Computed values

Co2Ni3Pt5Cu6 intermetallic (P1) was studied in r2SCAN meta-GGA, where its length of lattice vector a equals 4.563 Å, its b-axis length equals 5.327 Å, its cell length c equals 9.160 Å, its mass density equals 13.54 g/cm^3, its mean nearest-neighbor separation equals 2.508 Å and its average nearest-neighbor distance around Ni (CN = 12) equals 2.608 Å.
Within r2SCAN meta-GGA, the iron gallium germanide Fe3GaGe2 (P6/mmm) is found to have a length of lattice vector a of 4.988 Å and a cell length c of 4.057 Å.
Within r2SCAN meta-GGA, substitutional Ga on the Ge site (site 7 of 9) in Ge9 Si1 Sn2 (P3m1) (1 in every 36 substituted) is found to have a length of lattice vector a of 4.101 Å, a cell length c of 20.15 Å, an average nearest-neighbor distance at the 4-coordinate dopant site of 2.452 Å and a volume change per atom of -0.530 %.
Mn4Fe3Ni5 intermetallic (Cm) was studied in r2SCAN meta-GGA (remark: not the ground state), where its length of lattice vector a equals 8.284 Å, its b-axis length equals 3.636 Å and its cell length c equals 10.35 Å.
Substitutional Mn on the Cu site in triclinic CuWO4 (P-1) (1 in every 4 substituted) was studied in r2SCAN meta-GGA (remark: not the ground state), where its length of lattice vector a equals 4.688 Å, its b-axis length equals 4.890 Å, its cell length c equals 5.820 Å, its average nearest-neighbor distance at the 4-coordinate dopant site equals 1.971 Å and its volume change per atom equals -0.614 %.
Within r2SCAN meta-GGA, WCo2 intermetallic (Fd-3m) is found to have a length of lattice vector a of 6.654 Å, a mass density of 13.60 g/cm^3, a mean nearest-neighbor separation of 2.488 Å and an average nearest-neighbor distance around W (CN = 16) of 2.789 Å.
Within r2SCAN meta-GGA, N3 O2 Zr8 (C2/m) is found to have a length of lattice vector a of 10.49 Å, a b-axis length of 6.534 Å, a cell length c of 5.625 Å, a mass density of 6.923 g/cm^3, a mean nearest-neighbor separation of 2.265 Å and a β (conventional cell) of 90.72 degrees.
Within r2SCAN meta-GGA, NbMo2Pt4Al4 intermetallic (Cm) is found to have a length of lattice vector a of 9.265 Å, a b-axis length of 3.875 Å and a cell length c of 9.511 Å.
Within HSE06 hybrid DFT, substitutional Ag on the Al site (4-fold site) in mullite-type Bi2Al4O9 (1 in every 8 substituted) is found to have a length of lattice vector a of 7.635 Å, a b-axis length of 8.267 Å, a cell length c of 5.743 Å, an average nearest-neighbor distance at the 4-coordinate dopant site of 2.042 Å and a volume change per atom of 1.222 %.
Co substituting for Ni in Mo7Ni (Im-3m) (1 in 4) was studied in DFT (PBEsol), where its length of lattice vector a equals 6.185 Å, its average nearest-neighbor distance at the 8-coordinate dopant site equals 2.666 Å and its volume change per atom equals 0.001 %.
Bi substituting for Sn (site 2 of 3) in SnGeTe2 (C2) (1 in 9) was studied in r2SCAN meta-GGA, where its length of lattice vector a equals 7.527 Å, its b-axis length equals 13.87 Å, its cell length c equals 7.613 Å, its average nearest-neighbor distance at the 6-coordinate dopant site equals 3.223 Å and its volume change per atom equals 0.203 %.
Substitutional Ti on the In site (site 2 of 5) in Al1 As4 In5 P2 (P3m1) (x_Ti = 20%) was studied in r2SCAN meta-GGA, where its length of lattice vector a equals 4.171 Å, its cell length c equals 20.71 Å, its average nearest-neighbor distance at the 4-coordinate dopant site equals 2.529 Å and its volume change per atom equals -2.240 %.
Bi substituting for Se (site 1 of 5) in Ge8SSe7 (Cm) (1 in 14) was studied in r2SCAN+rVV10, where its length of lattice vector a equals 9.020 Å, its b-axis length equals 7.609 Å, its cell length c equals 10.95 Å, its average nearest-neighbor distance at the 3-coordinate dopant site equals 2.772 Å and its volume change per atom equals 0.764 %.
PdAu3 intermetallic (P6_3/mmc) was studied in r2SCAN meta-GGA, where its length of lattice vector a equals 5.728 Å, its cell length c equals 4.746 Å, its mass density equals 17.18 g/cm^3, its mean nearest-neighbor separation equals 2.847 Å and its separation of the closest pair of atoms equals 2.841 Å.
ScTiCu4Al2 intermetallic (Fddd) was studied in r2SCAN meta-GGA, where its length of lattice vector a equals 8.592 Å, its b-axis length equals 8.592 Å and its cell length c equals 12.10 Å.
Within r2SCAN meta-GGA, substitutional Hf on the Nb site in niobium palladium silicide Nb2PdSi2 (P4/mbm) (1 in every 12 substituted) is found to have a length of lattice vector a of 6.415 Å, a cell length c of 3.705 Å, an average nearest-neighbor distance at the 6-coordinate dopant site of 2.704 Å and a volume change per atom of 0.688 %.
In4 N3 P1 (P3m1) was studied in r2SCAN meta-GGA, where its length of lattice vector a equals 3.678 Å and its cell length c equals 12.15 Å.
Substitutional La on the Y site in yttrium rhodium platinum boride YRh2PtB (P2/m) (1 in every 6 substituted) was studied in r2SCAN meta-GGA, where its length of lattice vector a equals 4.203 Å, its b-axis length equals 4.234 Å, its cell length c equals 4.234 Å, its average nearest-neighbor distance at the 12-coordinate dopant site equals 3.037 Å and its volume change per atom equals 1.099 %.
Within r2SCAN meta-GGA, the yttrium silver tin selenide YAgSn2Se4 (P2/m) is found to have a length of lattice vector a of 7.137 Å, a b-axis length of 4.170 Å and a cell length c of 7.362 Å.
Within r2SCAN meta-GGA, substitutional Sr on the Ba site in barium titanium tin oxide Ba2TiSnO6 (Amm2) (1 in every 6 substituted) is found to have a length of lattice vector a of 8.045 Å, a b-axis length of 5.774 Å, a cell length c of 5.801 Å, an average nearest-neighbor distance at the 12-coordinate dopant site of 2.849 Å and a volume change per atom of -1.066 %.
Within r2SCAN+D3(BJ), substitutional Te on the I site in β-CuI (P-3m1) (1 in every 18 substituted) is found to have a length of lattice vector a of 4.095 Å, a cell length c of 7.196 Å, an average nearest-neighbor distance at the 4-coordinate dopant site of 2.541 Å and a volume change per atom of -0.145 %.
Within r2SCAN meta-GGA, substitutional Sb on the Te site (next to 2 Cd and 2 Zn) in cadmium zinc telluride CdZnTe2 (C2) (x_Sb = 5.56%) is found to have a length of lattice vector a of 6.297 Å, a b-axis length of 19.17 Å, a cell length c of 6.303 Å, an average nearest-neighbor distance at the 4-coordinate dopant site of 2.688 Å and a volume change per atom of -0.221 %.
Within r2SCAN meta-GGA, tetragonal Sr2CoMoO6 (remark: not the ground state) is found to have a length of lattice vector a of 5.489 Å and a cell length c of 8.113 Å. As measured, Sr2CoMoO6 (I4/m) has a = 5.562, c = 7.947 Å (295 K, neutron powder diffraction).
Within r2SCAN meta-GGA, substitutional Pb on the Pd site (site 1 of 2) in D022 VPd3 (1 in every 24 substituted) is found to have a length of lattice vector a of 3.895 Å, a cell length c of 7.791 Å, an average nearest-neighbor distance at the 12-coordinate dopant site of 2.823 Å and a volume change per atom of 2.263 %.